Computed values

We ran HSE06 hybrid DFT on ZrCaGeO5 in C2/c, monoclinic and found that its V/N is 13 Å^3/atom. We ran PET-MAD-S 1.6 (machine-learned potential) on NbTa2Si2C5 in P3m1, trigonal (remark: without LO-TO splitting) and found that its highest-frequency Γ mode without LO–TO splitting is 831 cm⁻¹. We ran DFT-LDA on Zn2MgSeTe2 in P3m1, trigonal and found that its V/N is 26 Å^3/atom. We ran HISS on Cu2MgSiSe4 in I-42m, tetragonal and found that its CBM effective mass is 0.19 m0. We ran DFT (PBEsol) on La3AgAl3Ge2 in P-62m and found that its stiffness matrix element C33 is 145.0 GPa, its stiffness matrix element C44 is 69.07 GPa, its VRH Poisson's ratio is 0.293, its v_L (polycrystal) is 4.476 km s⁻¹, its transverse elastic wave velocity in the polycrystal is 2.424 km s⁻¹ and its Debye characteristic temperature from elastic data is 285.1 K. We ran AM05 on lithium peroxide in P42/mnm, tetragonal (-1.6% uniaxial deformation along [100]) (remark: without LO-TO splitting) and found that its highest-frequency Γ mode without LO–TO splitting is 863 cm⁻¹. In the lab, unstrained LiO (P63/mmc) shows a highest zone-centre phonon of 788 cm⁻¹ (powder, Raman). When Cu2MgSiS2Se2 in Fmm2, orthorhombic is calculated with RS-DDH, the calculated band gap is 2.4 eV. When ZrScP in P4/nmm, tetragonal is calculated with r2SCAN meta-GGA, the ρ(300 K) is 53 μΩ-cm. When HgCd3S2Se2 in R3m, rhombohedral is calculated with Stillinger-Weber (force field), the bulk modulus B_0 is 57 GPa. When Pt4La4SbAs3 in Imm2, orthorhombic is calculated with HSE06 hybrid DFT, the DOS near E_F (about ±0.4 eV) is 0.279 states/eV per atom. We ran DFT (PBEsol) on Sn4Ni2Pd in R-3m, rhombohedral (pressure: 4 GPa) and found that its DOS near E_F (about ±0.2 eV) is 0.328 states/eV per atom. When NaRbO in R-3m, rhombohedral is calculated with DFT (PBEsol) (remark: doubtful: it relaxed to a cell whose proportions differ from the given one's by over 8%), the harmonic mean of the directional hole effective masses is 7.146 m0, the polycrystalline shear modulus in the Voigt-Reuss-Hill approximation is 5.10 GPa, the Hill Young's modulus E_H is 12.37 GPa, the stiffness matrix element C11 is 38.57 GPa and the stiffness matrix element C12 is 7.77 GPa.